Fe-Co-Pd compound Fe2CoPd (Pmmm, No. 47)
functional: MACE-MPA-0 (machine-learned potential)
mean atomic volume: 12.8 A^3/atom

TiO2 (P3221), +1.6% biaxial strain in the (0001) plane
functional: PET-OMAD-S (machine-learned potential)
mean atomic volume: 19.8 A^3/atom
experimental value: unstrained TiO2 (P42/mnm): volume 10.39 Å³/atom (diffraction)